Calculated properties

rev-vdW-DF2 run on Sn3MoSe8 (space group P3m1) (remark: doubtful: the average over energy may be far from the value at the Fermi level itself, and can even change the other way) finished: DOS near EF (about ±0.4 eV) = 0.348 states/eV per atom
AM05 run on E-phase NiTiSi finished: DOS near EF (about ±0.4 eV) = 0.541 states/eV per atom
WC run on Pb4Mn (space group Fmmm) (remark: not the ground state) finished: DOS near EF (about ±0.4 eV) = 0.628 states/eV per atom, largest on-site spin moment = 3.390 μ_B
hybrid DFT (HSE06) run on MnN (space group I4/mmm), +2% biaxial strain in the (001) plane, other dimensions held finished: DOS near EF (about ±0.4 eV) = 0.201 states/eV per atom, largest on-site spin moment = 3.612 μ_B; vs expt.: unstrained MnN (θ, tetragonally distorted rocksalt, I4/mmm): ordered moment 3.3 μB (for Mn, 298 K, neutron powder diffraction)
DFT (LDA) run on AlSn3La12 (space group P4/mmm) finished: DOS near EF (about ±0.4 eV) = 1.115 states/eV per atom
vdW-DF2 run on ordered In4PbAs0.5P1.5 (space group Pm) finished: DOS near EF (about ±0.4 eV) = 0.429 states/eV per atom
DFT (LDA) run on Ag2ScO4 (space group I41/a), -0.75% uniaxial strain along [001] (remark: doubtful: the average over energy may be far from the value at the Fermi level itself, and can even change the other way) finished: DOS near EF (about ±0.4 eV) = 0.509 states/eV per atom
rev-vdW-DF2 run on SnPt3Se8 (space group C2/m) (remark: doubtful: it relaxed to a cell whose proportions differ from the given one's by over 8%) finished: DOS near EF (about ±0.4 eV) = 0.234 states/eV per atom
SCAN run on HfSnS2Te2 (space group Imma), +2.4% biaxial strain in the (001) plane, other dimensions held finished: DOS near EF (about ±0.4 eV) = 0.302 states/eV per atom
DFT-PBEsol run on TaNb3Co4P4 (space group Pm), +2.25% shear strain between [100] and [001] finished: DOS near EF (about ±0.4 eV) = 0.699 states/eV per atom, energy relative to the unstrained structure = 2.667 meV per atom, shearing stress (τ) = 3.090 GPa
DFT (r2SCAN) run on FeRbCl3 (space group Pm-3m), -0.75% uniaxial strain along [001] (remark: doubtful: the cell isn't fully relaxed) finished: DOS near EF (about ±0.4 eV) = 0.339 states/eV per atom, largest on-site spin moment = 3.519 μ_B, energy relative to the unstrained structure = -40.38 meV per atom, uniaxial stress (tension positive) = -0.345 GPa; vs expt.: unstrained FeRbCl3 (P63/mmc): ordered moment 2 μB (for Fe, 1.6 K, neutron powder diffraction)
OFR2 run on Ta2Ca3O3Te4 (space group P63) (remark: doubtful: the average over energy may be far from the value at the Fermi level itself, and can even change the other way) finished: DOS near EF (about ±0.4 eV) = 0.308 states/eV per atom